r²SCAN predicts that a (11$\bar{2}$0)-oriented surface of Sc$_{2}$SiSe (space group R$\bar{3}$m) (d$_{slab}$ = 3.8 Å) has an avg. NN distance r$_{NN}$ of 2.574 Å, a geometric slab thickness excluding atomic radii of 2.331 Å and a minimum interatomic distance of 2.559 Å.

MVS predicts that neutral V$_{\mathrm{In}}$ (site 3 of 4) in IrIn$_{5}$ (space group Pmma) (24 atoms/cell) has a DOS near E$_{F}$ (about ±0.4 eV) of 0.374 states/eV per atom.

r²SCAN predicts that C$_{\mathrm{B}}$ in TaMo$_{2}$B$_{2}$ (space group P4/mbm) (sublattice concentration 1/12) has a DOS near E$_{F}$ (about ±0.4 eV) of 0.454 states/eV per atom.

PET-OMat-S (machine-learned potential) gives neutral V$_{\mathrm{Rb}}$ in RbAlSbH (space group R3m) (pure-element reservoirs, 32-atom supercell) a defect formation enthalpy ΔH$_{f}$ of 1.69 eV.

PBEsol predicts that Cd$_{\mathrm{Ag}}$ in AgP$_{3}$O$_{8}$ (space group C2/m) (sublattice concentration 1/4) has a substitution energy of 0.29 eV.

In experiments on undoped Sr3SiO (Pnma), the band gap is 0.84 eV (powder, diffuse reflectance). MGGAC predicts that Sn$_{\mathrm{Si}}$ in orthorhombic antiperovskite Sr$_{3}$SiO (sublattice concentration 1/8) has a theoretical widest gap in the density of states around E$_{F}$ of 0.867 eV and a theoretical HOMO-LUMO energy gap ΔE$_{HL}$ of 0.867 eV.

PBEsol+D3(BJ) gives Cd$_{\mathrm{Ca}}$ (14-fold site) in Ca$_{9}$Sn$_{3}$O$_{2}$ (space group P$\bar{3}$m1) (sublattice concentration 1/18) a theoretical HOMO-LUMO energy gap ΔE$_{HL}$ of 0.000 eV.

As measured, ZrPd3 (P63/mmc) has a volume of 15.74 Å³/atom (diffraction). EAM (force field) gives Ni3Ti-type ZrPd$_{3}$ a volume of 17.1 A^3/atom.

PBEsol predicts that TiV$_{5}$Ag$_{8}$ (space group Amm2) (remark: doubtful) has a total magnetic moment per atom of 0.11 μ_B/atom.

r²SCAN gives neutral Zn$_{\mathrm{Si}}$ (8-fold site) in Sc$_{2}$Pt$_{4}$ZnSi$_{3}$ (space group P$\bar{4}$m2) (30 atoms/cell) a mean radial displacement of the defect's first coordination shell (positive outward) of 0.043 Å and a maximum change in position of a host atom of 0.115 Å.

TM gives neutral Li$_{\mathrm{i}}$ in RbO$_{8}$ (space group P4/mmm) (36 atoms/cell) a DOS near E$_{F}$ (about ±0.4 eV) of 0.469 states/eV per atom.

r²SCAN gives PtBiS (space group P2$_{1}$3) an a-axis lattice constant of 6.354 Å, a density of 11.29 g/cm³, an avg. NN distance r$_{NN}$ of 2.592 Å and a minimum interatomic distance of 2.554 Å.